Simulation summary

Task: estimate the PET-OMat-S (machine-learned potential) result for Au2In2BiSb [P-4m2] (+3% biaxial strain in the (001) plane, other dimensions held) (remark: without LO-TO splitting).
Answer: highest phonon wavenumber at q = 0 (without LO–TO splitting) 106 cm-1

Task: estimate the MACE-MPA-0 (machine-learned potential) result for Ga<sub>6</sub>N<sub>2</sub>P<sub>3</sub>As [P3m1] (remark: without LO-TO splitting).
Answer: highest phonon wavenumber at q = 0 (without LO–TO splitting) 504 cm-1

Q: What does HSE06 give for NiCoBaP<sub>2</sub> [I-4m2] (remark: without LO-TO splitting)?
A: The highest phonon wavenumber at q = 0 (without LO–TO splitting) is 337 cm-1.

Task: estimate the PBEsol result for Zn<sub>3</sub>Mg<sub>3</sub>S<sub>2</sub>Se<sub>4</sub> [Cm] (uniaxially strained by +2% along [010]) (remark: without LO-TO splitting).
Answer: highest phonon wavenumber at q = 0 (without LO–TO splitting) 338 cm-1

Q: What does PET-OMat-S (machine-learned potential) give for In<sub>7</sub>N<sub>3</sub>Sb<sub>4</sub> [R3] (remark: without LO-TO splitting)?
A: The highest phonon wavenumber at q = 0 (without LO–TO splitting) is 441 cm-1.

Q: What does PBEsol give for PbRbSbCl<sub>6</sub> [P312] (at p = 0.5 GPa) (remark: without LO-TO splitting)?
A: The highest phonon wavenumber at q = 0 (without LO–TO splitting) is 244 cm-1.

Q: What does PBEsol give for KHF<sub>2</sub> [R-3m] (remark: without LO-TO splitting)?
A: The highest phonon wavenumber at q = 0 (without LO–TO splitting) is 1580 cm-1.
Experimentally, KHF2 (I4/mcm) has a highest zone-centre phonon of 1450 cm⁻¹ (infrared absorption between 90 and 293 K).

Task: estimate the HISS result for PtPd<sub>2</sub>Ta [P4/mmm] (remark: without LO-TO splitting).
Answer: highest phonon wavenumber at q = 0 (without LO–TO splitting) 211 cm-1

Task: estimate the HSE06 result for Ti2CuGe [P4/mmm] (-0.5% biaxial strain in the (001) plane) (remark: without LO-TO splitting).
Answer: highest phonon wavenumber at q = 0 (without LO–TO splitting) 337 cm-1

Q: What does AM05 give for La<sub>2</sub>CaTe<sub>3</sub> [P-3m1] (remark: without LO-TO splitting)?
A: The highest phonon wavenumber at q = 0 (without LO–TO splitting) is 171 cm-1.

Task: estimate the r2SCAN result for Cu<sub>2</sub>Na<sub>4</sub>PSb [Amm2] (remark: without LO-TO splitting).
Answer: highest phonon wavenumber at q = 0 (without LO–TO splitting) 360 cm-1

Task: estimate the SevenNet-0 (machine-learned potential) result for Tl<sub>3</sub>H<sub>2</sub>F [I4/mmm] (with the lattice vectors of K<sub>3</sub>H<sub>2</sub>F) (remark: without LO-TO splitting).
Answer: highest phonon wavenumber at q = 0 (without LO–TO splitting) 955 cm-1

Q: What does PET-OMat-S (machine-learned potential) give for SnZnCu<sub>2</sub>S<sub>2</sub>Te<sub>2</sub> [Fmm2] (at p = 2 GPa) (remark: without LO-TO splitting)?
A: The highest phonon wavenumber at q = 0 (without LO–TO splitting) is 282 cm-1.

Task: estimate the PET-OMAD-S (machine-learned potential) result for Cu<sub>3</sub>Au<sub>5</sub> [P4/mmm] (remark: without LO-TO splitting).
Answer: highest phonon wavenumber at q = 0 (without LO–TO splitting) 199 cm-1

Q: What does EAM (force field) give for CuPt<sub>2</sub>Ag [Pmmm] (remark: without LO-TO splitting)?
A: The highest phonon wavenumber at q = 0 (without LO–TO splitting) is 211 cm-1.

Task: estimate the PET-OMat-S (machine-learned potential) result for Ga<sub>2</sub>Co<sub>3</sub>Sr [P6/mmm] (with the lattice vectors of SrIr<sub>3</sub>Ga<sub>2</sub>) (remark: without LO-TO splitting).
Answer: highest phonon wavenumber at q = 0 (without LO–TO splitting) 208 cm-1

Q: What does PET-OMat-S (machine-learned potential) give for Ni<sub>3</sub>Li<sub>2</sub>Si [R-3m] (remark: without LO-TO splitting)?
A: The highest phonon wavenumber at q = 0 (without LO–TO splitting) is 464 cm-1.

Task: estimate the r2SCAN result for Cs2TlVSe4 [I-42m] (at 2 GPa) (remark: without LO-TO splitting).
Answer: highest phonon wavenumber at q = 0 (without LO–TO splitting) 388 cm-1

Task: estimate the PBEsol result for InAuSb [R-3m] (remark: without LO-TO splitting).
Answer: highest phonon wavenumber at q = 0 (without LO–TO splitting) 129 cm-1

Task: estimate the PBEsol result for PbSnGe<sub>2</sub> [Pmc2<sub>1</sub>] ((001) biaxial strain, ε = -0.8%) (remark: without LO-TO splitting).
Answer: highest phonon wavenumber at q = 0 (without LO–TO splitting) 224 cm-1

Task: estimate the rVV10 result for SnS<sub>2</sub> [R-3m] (uniaxially strained by +3% along [1-100]) (remark: without LO-TO splitting).
Answer: highest phonon wavenumber at q = 0 (without LO–TO splitting) 322 cm-1
Experiment gives unstrained SnS2 (P-3m1) a highest zone-centre phonon of 339 cm⁻¹ (single crystal, room-temperature far-infrared reflectivity).

Task: estimate the PBEsol result for Ge4Sn2S4TeSe [Cm] (-0.5% biaxial strain in the (001) plane) (remark: without LO-TO splitting).
Answer: highest phonon wavenumber at q = 0 (without LO–TO splitting) 247 cm-1

Task: estimate the PET-OMat-S (machine-learned potential) result for FeRhTa [P6<sub>3</sub>/mmc] (remark: without LO-TO splitting).
Answer: highest phonon wavenumber at q = 0 (without LO–TO splitting) 272 cm-1

Q: What does rigid-ion Morse (force field) give for ZrZn<sub>2</sub>O<sub>4</sub> [Imma] (remark: without LO-TO splitting)?
A: The highest phonon wavenumber at q = 0 (without LO–TO splitting) is 829 cm-1.

Task: estimate the HSE06 result for InRuBa<sub>2</sub>O<sub>6</sub> [Fm-3m] ((111) biaxial strain, ε = +1.5%) (remark: not the ground state; without LO-TO splitting).
Answer: highest phonon wavenumber at q = 0 (without LO–TO splitting) 762 cm-1

Q: What does r2SCAN give for HfNF [R-3m] (remark: without LO-TO splitting)?
A: The highest phonon wavenumber at q = 0 (without LO–TO splitting) is 623 cm-1.

Q: What does SevenNet-0 (machine-learned potential) give for Ga<sub>2</sub>Au<sub>2</sub>SSe<sub>3</sub> [C2] (remark: without LO-TO splitting)?
A: The highest phonon wavenumber at q = 0 (without LO–TO splitting) is 263 cm-1.

Q: What does LDA give for SnMgO<sub>2</sub> [I4mm] ((100) biaxial strain, ε = +1%) (remark: without LO-TO splitting)?
A: The highest phonon wavenumber at q = 0 (without LO–TO splitting) is 595 cm-1.

Q: What does r2SCAN+D3(BJ) give for epsilon-InSe [P-6m2] (uniaxially strained by +1% along [11-20]) (remark: without LO-TO splitting)?
A: The highest phonon wavenumber at q = 0 (without LO–TO splitting) is 227 cm-1.
In experiments on unstrained InSe (P-6m2), the highest zone-centre phonon is 226 cm⁻¹ (Raman scattering).

Task: estimate the LDA result for ScInO<sub>2</sub> [R-3m] (remark: without LO-TO splitting).
Answer: highest phonon wavenumber at q = 0 (without LO–TO splitting) 612 cm-1

Task: estimate the HSE06 result for WRuCN [I4<sub>1</sub>md] (remark: without LO-TO splitting).
Answer: highest phonon wavenumber at q = 0 (without LO–TO splitting) 638 cm-1

Task: estimate the PBEsol result for PbCd<sub>4</sub>S<sub>3</sub>Se<sub>2</sub> [Imm2] (remark: without LO-TO splitting).
Answer: highest phonon wavenumber at q = 0 (without LO–TO splitting) 273 cm-1